Simulation summary

Calculations on ordered CdS0.25Se0.5Te0.25 (I-42m, #121) with SCAN+rVV10 yield an effective mass of electrons of 0.09 m₀. Calculations on 1T-palladium diselenide with r²SCAN-L yield a DOS near EF (about ±0.2 eV) of 0.400 states/eV per atom and a ⟨vF⟩ of 4.631 10⁵ m/s. Calculations on Y5Nb2O12 (C2/m, #12) (under biaxial strain of -2% in the (001) plane) with DFT (r2SCAN) yield a distance from yttrium to the furthest atom in its first coordination sphere of 2.471 Å and a perpendicular strain ε⊥ along the (001) normal of 1.705 %. Calculations on Co2Pt2PdMn2Ni (C2/m, #12) with N12 yield a calculated electronic band gap of 0.00 eV. With r²SCAN+D3(BJ), we obtain for C4Cl2F6Te (C2/c, #15) a lattice parameter a of 9.492 Å, a b-axis lattice constant of 10.87 Å, a cell parameter along the c axis of 8.948 Å, a density of 2.707 g/cm3, an average distance from each atom to its closest neighbor of 1.562 Å and a conventional-cell β of 106.6 °. With DFT (r2SCAN), we obtain for Pd6AgAl2 (Fmmm) (remark: doubtful: it includes the strain energy of another functional's geometry) a ΔHf of -0.54 eV/atom. Calculations on TiVMo2N2 (Amm2, #38) with DFT (r2SCAN) yield a DOS near EF (about ±0.2 eV) of 0.588 states/eV per atom. With MEAM (force field), we obtain for Mn5Fe2Co3 (P4/mmm, #123) a lowest zone-center optical phonon frequency (negative if imaginary) of 79.94 cm^-1. When SnAu (P63/mmc) is measured, the formation enthalpy is -30.5 kJ/mol (at 273 K, by metal solution calorimetry). With PET-OMat-S (machine-learned potential), we obtain for SnAu (R-3m, #166) a ΔHf of -0.15 eV/atom. Calculations on TaTiCo10 (Pmmm) with DFT (r2SCAN) (remark: doubtful) yield a ΔHf of -0.08 eV/atom. Calculations on InPbIO6 (P312, #149) with hybrid DFT (HSE06) yield an effective mass of electrons of 0.45 m₀. Calculations on Zn2MoO4 (C2/c) (-1.2% uniaxial strain along [010]) with hybrid DFT (HSE06) yield a calculated electronic band gap of 1.10 eV. Calculations on H4CuO2Cl2 (Pmna, #53) (2.5 GPa) with LDA+U yield a calculated electronic band gap of 1.20 eV. Calculations on C12H10Br2ZnN2O4 (P-1, #2) with vdW-DF3-opt1 yield an orientationally averaged effective hole mass (harmonic average) of 0.991 m₀. Calculations on MoMnFeAl (F-43m, #216) with PET-OMat-S (machine-learned potential) yield a volume of 12.5 Å3/atom. Calculations on Pb2P2O5 (Immm, #71) with DFT (r2SCAN) yield a DOS near EF (about ±0.2 eV) of 0.125 states/eV per atom. With DFT (PBEsol), we obtain for Co3Ge2S2 (R-3m) a volume of 13.2 Å3/atom. With PET-MAD-S 1.6 (machine-learned potential), we obtain for Ga6AlAs6Sb (R3m, #160) a volume of 23.7 Å3/atom. With DFT (PBEsol), we obtain for Pt5Cu2Al7 (Cmmm, #65) (under biaxial strain of -2.4% in the (001) plane) a DOS near EF (about ±0.4 eV) of 0.257 states/eV per atom and a direction-averaged in-plane stress σip (positive for tension) of -3.846 GPa. With r²SCAN+SOC, we obtain for V2Mo3 (R-3m, #166) (remark: doubtful: it includes the strain energy of another functional's geometry) a ΔHf of -0.14 eV/atom. Calculations on ordered ReCoPdGa0.5Al0.5 (P-4m2, #115) with hybrid DFT (HSE06) yield a DOS near EF (about ±0.2 eV) of 0.405 states/eV per atom, an electron spin polarization in an energy window around EF of 12.68 % and a maximum local spin moment of 1.909 μB. With optB88-vdW, we obtain for Ca2Au2Ga3Al (Cm) (+3.6% uniaxial strain along [100], other dimensions held) a DOS near EF (about ±0.2 eV) of 0.299 states/eV per atom. Calculations on RbTaP2O8 (C2/m) with DFT (PBEsol) (remark: doubtful) yield an orientationally averaged effective hole mass (harmonic average) of 3.277 m₀. With BEEF-vdW, we obtain for ordered Zr0.25Ti0.75V2N (I4mm, #107) a DOS near EF (about ±0.4 eV) of 0.859 states/eV per atom. Calculations on ordered Ba0.5Sr0.5Se0.5Te0.5 (R3m, #160) with vdW-DF-cx yield a calculated minimum direct energy gap of 2.165 eV. Calculations on NbFe6Ge4Si2 (P6/mmm, #191) with PET-OMat-S (machine-learned potential) yield a lowest zone-center optical phonon frequency (negative if imaginary) of 112.5 cm^-1. Calculations on AgCd5 (I4/mcm, #140) with PET-OMat-S (machine-learned potential) yield a volume of 23.2 Å3/atom. Calculations on AlGaTe2 (Cm) with SevenNet-l3i5+D3(BJ) (machine-learned potential) yield a bulk modulus of 27 GPa. Experimentally, Sb (R-3m) at ambient pressure has a volume of 29.99 Å³/atom (78 K, diffraction). With HSEsol, we obtain for bcc antimony (4 GPa) a volume of 24.3 Å3/atom. Calculations on Cd4Zn3S2Se5 (R3m) with PET-OMat-S (machine-learned potential) (remark: without LO-TO splitting) yield a top zone-centre optical mode of 237 cm^-1. With r²SCAN+D3(BJ), we obtain for ordered In0.4Al0.6P0.2As0.8 (Imm2, #44) (under biaxial strain of +3% in the (001) plane) a calculated electronic band gap of 1.50 eV. With DFT (PBEsol), we obtain for Li2MgSiS4 (I-4) a ΔHf of -1.18 eV/atom.